DFT results

[HSE06] mercury zinc sulfide (HgZn₃S₄) in I-42m, No. 121: calculated least direct gap = 2.38 eV, calculated band gap with spin-orbit coupling = 2.36 eV
[r²SCAN] BaTiN2 in Cmce: calculated least direct gap = 1.61 eV
[r2SCAN+rVV10] Zn₅Cd₂Cu₂GeS₁₀ in Pmm2, No. 25: calculated least direct gap = 0.23 eV
[HSE06] bismuth indium fluoride (BiInF₆) in Pmc2₁, No. 26: calculated least direct gap = 4.81 eV, calculated band gap with spin-orbit coupling = 4.59 eV
[HSE06] rubidium germanium chloride in Pna2₁, No. 33: calculated least direct gap = 3.27 eV, calculated band gap with spin-orbit coupling = 3.22 eV [measured: RbGeCl3 (P21/m): optical gap 3.9 eV (powder, UV-visible absorption edge)]
[HSE06] orthorhombic holmium aluminate (remark: 4f levels left out): calculated least direct gap = 7.67 eV
[HSE06] Bi₂GeS₄ in R-3m, No. 166: calculated least direct gap = 1.27 eV, calculated band gap with spin-orbit coupling = 0.79 eV
[HSE06] copper indium molybdenum oxide (CuInMo₂O₈) in P-1, No. 2: calculated least direct gap = 2.69 eV, calculated band gap with spin-orbit coupling = 2.61 eV
[HSE06] (H3O)Ti2O3(HF)F3·2H2O in P-1: calculated least direct gap = 3.75 eV
[HSE06] K4Hg2PoSe in R-3m: calculated least direct gap = 2.11 eV, calculated band gap with spin-orbit coupling = 1.62 eV
[r²SCAN] sodium lanthanum selenide (NaLaSe₂) in C2/m, No. 12: calculated least direct gap = 2.24 eV
[r²SCAN] alpha-Sm2S3 in Pnma (remark: 4f levels left out): calculated least direct gap = 1.07 eV [measured: band gap 1.71 eV (orthorhombic)]
[HSE06] orthorhombic cadmium diphosphide: calculated least direct gap = 2.46 eV, calculated band gap with spin-orbit coupling = 2.10 eV [measured: CdP2 (P43212): band gap 2.02 eV (single crystal, 293 K); CdP2 (phase not stated): band gap 2.02 eV]
[HSE06] NaLi2Sb in Fm-3m: calculated least direct gap = 2.40 eV, calculated band gap with spin-orbit coupling = 1.01 eV
[HSE06] bismuth gallium oxide (BiGaO₄) in Cmmm, No. 65: calculated least direct gap = 1.09 eV, density = 8.16 g/cm³, energy above competing phases = 124 meV/atom
[HSE06] X2-thulium oxyorthosilicate (remark: 4f levels left out): calculated least direct gap = 6.42 eV
[HSE06] calcium cadmium hafnium oxide (CaCdHf₂O₆) in Pmc2₁, No. 26: calculated least direct gap = 4.89 eV
[HSE06] W7Te12S14 in P3: calculated least direct gap = 1.20 eV, calculated band gap with spin-orbit coupling = 0.59 eV
[HSE06] In₃SbO₆ in R-3, No. 148: calculated least direct gap = 3.65 eV
[HSE06] lanthanum rhodium tantalum oxide (La₂RhTaO₇) in Imma, No. 74: calculated least direct gap = 2.66 eV
[HSE06] ZrScCuBa₃O₇ in P4/nmm, No. 129: calculated least direct gap = 3.72 eV, calculated band gap with spin-orbit coupling = 3.63 eV
[HSE06] AlSbO4 in I41md: calculated least direct gap = 3.52 eV, calculated band gap with spin-orbit coupling = 3.52 eV
[HSE06] Ho₂SeS₂ in C2/c, No. 15 (remark: 4f levels left out): calculated least direct gap = 3.36 eV, calculated band gap with spin-orbit coupling = 3.01 eV
[HSE06] strontium molybdenum oxide (SrMo₂O₇) in P-1, No. 2: calculated least direct gap = 3.77 eV